As measured, Cs2PdI2Cl4 (I4/mmm) has a volume of 33.15 Å³/atom (diffraction). At the HSEsol level, Cs2PdI2Cl4 in I4/mmm shows a volume of 32.3 Å³/atom.